First-principles data

Within GGA-PBEsol, monoclinic Bi2Pb2O5 (No. 14) is found to have a calculated band gap of 1.79 eV.
Within DFT-LDA, tetragonal PbIn4Te3 (No. 140) is found to have a formation energy of -0.22 eV per atom.
Within revPBE+SOC, WC-type niobium nitride (under biaxial strain of +0.75% in the (11-20) plane) is found to have a density of states within about 0.2 eV of the Fermi level of 0.106 states/eV per atom.
anatase-type zirconium dioxide (No. 141) was studied in GGA-PBE, where its elastic constant C33 equals 210.1 GPa and its elastic constant C44 equals 21.44 GPa.
monoclinic Ga2InN3 (No. 8) (under biaxial strain of -1% in the (100) plane) was studied in GFN1-xTB (tight binding), where its energy relative to the unstrained cell equals 1.615 meV/atom and its mean in-plane stress, positive in tension equals -1.872 GPa.
Within PET-OMAD-S (machine-learned potential), HgGa2S4 (Ama2) is found to have a volume of 22.4 Å³ per atom. When HgGa2S4 (I-4) is measured, the volume is 22.21 Å³/atom (diffraction).
Within GGA-PBE, AgMnAs (P4/nmm) (remark: doubtful) is found to have a density of states within about 0.2 eV of the Fermi level of 0.314 states/eV per atom.
monoclinic NbTaO5 (No. 10) (under biaxial strain of +1% in the (100) plane) was studied in r2SCAN meta-GGA, where its hole mass (harmonic mean over directions) equals 1.762 m_e, its energy relative to the unstrained cell equals 2.382 meV/atom and its mean in-plane stress, positive in tension equals 3.393 GPa.
orthorhombic BiAuCl4 (No. 65) (at 6 GPa) was studied in revPBE+D3(BJ), where its volume equals 25.0 Å³ per atom.
Within GGA-PBE, Ga4Al2P3Sb3 (P-4m2) (-1.2% uniaxial strain along [110]) is found to have a lattice constant a of 4.125 Å, a lattice constant c of 17.67 Å, a density of 4.370 g/cm³, a mean distance to the nearest neighbour of 2.490 Å, a shortest distance from Al to its first shell of neighbours of 2.435 Å and a longest distance from Al to its first shell of neighbours of 2.635 Å.
Within DFT-LDA, LaY2ScO6 (R3) (+1% uniaxial strain along [11-20]) is found to have a volume of 13.6 Å³ per atom.
orthorhombic Al2YLuO6 (No. 44) was studied in r2SCAN meta-GGA, where its shear modulus (Hill average) equals 109.8 GPa, its Young's modulus (Hill average) equals 280.2 GPa, its Poisson's ratio (Hill average) equals 0.276, its longitudinal speed of sound in a polycrystal equals 7.194 km/s and its transverse speed of sound in a polycrystal equals 4.000 km/s.
monoclinic ordered Ga0.25Al0.75Sb (No. 9) was studied in PBE0@PBE, where its calculated smallest direct gap equals 1.971 eV.
Within DFT-LDA, MgZnO2 (P3m1) (+1% biaxial strain in the (0001) plane) is found to have an electron effective mass of 0.24 electron masses.
trigonal Ti2TaC2Si (No. 156) was studied in DFT-LDA (remark: doubtful: it includes the strain energy of another functional's geometry), where its formation energy equals -0.89 eV per atom.
Within DFT-LDA, stishovite (SiO2) (P42/mnm) (+1.2% shear strain between [100] and [001]) is found to have a lowest optical phonon at the zone centre (negative if imaginary) of 216.3 cm⁻¹ and a mean electronic relative permittivity of 3.421. Measurements on unstrained SiO2 (phase not stated) find an electronic permittivity of 2.37.
tetragonal CSi7 (No. 115) was studied in GGA-PBEsol (remark: doubtful), where its elastic constant C44 equals 80.46 GPa, its Poisson's ratio (Hill average) equals 0.247, its Vickers hardness (empirical estimate) equals 9.745 GPa, its longitudinal speed of sound in a polycrystal equals 8.793 km/s, its transverse speed of sound in a polycrystal equals 5.094 km/s and its elastic Debye temperature equals 649.4 K.
Within PW91, trigonal ScGa2B3N6 (No. 156) is found to have a volume of 9.3 Å³ per atom.
Cu6Ir3Pt (P-6m2) (-1.2% biaxial strain in the (0001) plane) was studied in PET-OMAD-S (machine-learned potential), where its energy relative to the unstrained cell equals 5.554 meV/atom and its mean in-plane stress, positive in tension equals -5.899 GPa.
rhombohedral SnSc2BaO6 (No. 155) (at 4 GPa) was studied in GGA-PBEsol, where its change in volume equals -3.028 %.
Within PBE+D3(BJ), PbF4 (I4/mmm) (on the lattice of SnF4) is found to have a mean distance to the nearest neighbour of 2.030 Å and a mean distance from the Pb site to its 6 nearest neighbours of 2.047 Å.
orthorhombic WTa2GeSi4 (No. 25) was studied in r2SCAN meta-GGA, where its density of states within about 0.2 eV of the Fermi level equals 0.449 states/eV per atom.
orthorhombic ordered Cd0.5Zn0.5F2 (No. 65) (at 12 GPa) was studied in GGA-PBEsol, where its longest distance from F to its first shell of neighbours equals 2.164 Å and its change in volume equals -9.314 %.
Within GGA-PBE, trigonal AlGa2P3 (No. 156) (at the lattice parameters of Ga2AlAs3) is found to have a mean distance to the nearest neighbour of 2.484 Å and a mean distance from the P site to its 4 nearest neighbours of 2.487 Å.
rhombohedral B5AlN6 (No. 146) (uniaxial strain ε = +1% along [0001]) was studied in HSE06@PBE, where its calculated band gap equals 6.60 eV.
rhombohedral Pb2CGe (No. 160) (shear strain of +3.6% between the [0001] and [1-100] directions) was studied in SCAN (remark: doubtful), where its mean Fermi velocity equals 8.348 10⁵ m/s.
orthorhombic Ti2YKO6 (No. 38) (at the lattice parameters of KYHf2O6) was studied in HSEsol, where its calculated band gap equals 3.77 eV.
Within r2SCAN meta-GGA, BaAlBO3F2 (P-62c) (-1.5% uniaxial strain along [0001]) is found to have an energy relative to the unstrained cell of 0.992 meV/atom and a uniaxial stress, positive in tension of -1.346 GPa.
orthorhombic CrIn2KF10 (No. 51) was studied in r2SCAN meta-GGA, where its largest spin moment on one atom equals 2.880 μB.
rhombohedral HfTi3CP3 (No. 160) was studied in PET-MAD-S 1.6 (machine-learned potential), where its shear modulus (Hill average) equals 93.81 GPa, its Young's modulus (Hill average) equals 235.9 GPa, its elastic constant C11 equals 273.2 GPa, its elastic constant C12 equals 98.07 GPa, its elastic constant C13 equals 118.2 GPa and its elastic constant C33 equals 242.6 GPa.
Within PBE+D3(BJ), trigonal PtTiS2Se2 (No. 156) (at the lattice parameters of ZrPtS2Se2) is found to have a mean distance to the nearest neighbour of 2.501 Å and a mean distance from the Ti site to its 6 nearest neighbours of 2.491 Å.
Within PET-MAD-S 1.6 (machine-learned potential), Cd2ZnS3 (I-4m2) is found to have a bulk modulus of 64 GPa.